First-principles data

| compound | symmetry | case | functional | remark | result | expt. |
|---|---|---|---|---|---|---|
| ordered Ge0.6Si0.4 | R-3m, no. 166 | (0001) biaxial strain, ε = +4.5% | GFN1-xTB (tight binding) | - | energy relative to the unstrained cell 39.30 meV/atom; mean in-plane stress, positive in tension 5.331 GPa | - |
| CaRh2GaSi | I4mm | - | HSE | - | volume 17.4 Å³/atom | - |
| GeSb2S4 | R-3m, no. 166 | (0001) biaxial strain, ε = -1% | rVV10 | - | energy relative to the unstrained cell 1.607 meV/atom; mean in-plane stress, positive in tension -1.091 GPa | - |
| orthorhombic perovskite bismuth indate | Pna21, no. 33 | - | HSE06+BSE | - | binding energy of the lowest direct exciton 0.395 eV; energy of the lowest bright exciton 3.898 eV; refractive index at 589 nm with excitons 2.578 | - |
| SrPb3S4 | R-3m, no. 166 | ε_[1-100] = -0.5%, uniaxial | GGA-PBEsol | - | lowest optical phonon at the zone centre (negative if imaginary) 37.46 cm⁻¹ | - |
| MnO | P63mc | on the lattice of CdO | GGA-PBEsol | without LO-TO splitting | top optical phonon 349 cm-1 | unstrained MnO (rhombohedrally distorted rock salt, type-II antiferromagnetic, Fm-3m): highest zone-centre phonon 293.6 cm⁻¹ (single crystal, 4.3 K, inelastic neutron scattering) |
| TiRh2Al3 | P4/mmm, no. 123 | - | HSE | - | volume 14.1 Å³/atom | - |
| B6AsN5 | P31m | - | r²SCAN | - | hole mass (harmonic mean over directions) 0.628 m_e; highest zone-centre vibration of the computed cell 1045 cm⁻¹; energy of mixing from BN and BAs in the P63mc structure 451.7 meV/atom | - |
| ZnSnS3 | R-3, no. 148 | - | r²SCAN | - | calculated band gap 1.67 eV | - |
| Li2YSbTe3Se | Pm, no. 6 | - | r²SCAN | - | mean electronic relative permittivity 10.06; long-wavelength refractive index (mean over directions) 3.172 | - |
| TiAg2 | Cmcm, no. 63 | - | GGA-PBEsol | not the ground state | net moment 0.19 μB/atom | - |
| LiPd2Au9 | P-3m1, no. 164 | - | r²SCAN | - | energy of formation -0.19 eV/atom | - |